Calculated properties

| formula | symmetry | system | lab value | method | remark | calculated minimum vertical gap between the valence and conduction bands [eV] |
|---|---|---|---|---|---|---|
| magnesium aluminate spinel | Fd3̄m, cubic | on the r2SCAN structure | - | evGW0 | - | 9.07 |
| olivine-type Cd2GeO4 | Pnma | on the r2SCAN structure | - | QSGW with the vertex | - | 4.44 |
| chalcopyrite AgAlSe2 | I-42d | on the r2SCAN structure | band gap = 2.55 eV | DD-RSH-CAM with spin-orbit coupling | - | 2.85 |
| rhombohedral RbTbSe₂ | R3̄m, rhombohedral | - | - | B3LYP | 4f levels left out | 3.98 |
| monoclinic ZnB₁₂O₁₄(OH)₁₀ | P2₁/c, monoclinic | - | - | r2SCANh | - | 7.52 |
| Rb5Li6B11O22 | C2 | - | - | BEEF-vdW | - | 4.49 |
| monoclinic Na₂ZnGe₂S₆ | Cc, monoclinic | - | band gap = 3.25 eV | rev-vdW-DF2 | - | 2.15 |
| Pb5Ge3O11 | P3 | - | band gap = 3.2 eV (single crystal, approximate) | rVV10 | - | 2.23 |
| monoclinic Zn₂MoO₄(TeO₃) | P2₁, monoclinic | - | - | optB88-vdW | - | 3.38 |
| tetragonal Ba₃InS₄Cl | I4/mcm, tetragonal | on the r2SCAN+rVV10 structure | - | DD-r2SCANH with spin-orbit coupling | - | 4.73 |
| sodium chloride | - | on the r2SCAN structure | band gap = 8.5 eV (NaCl structure, approximate value) | QSGW | - | 9.78 |
| LiH | Fm-3m | - | - | vdW-DF3-opt2 | - | 3.07 |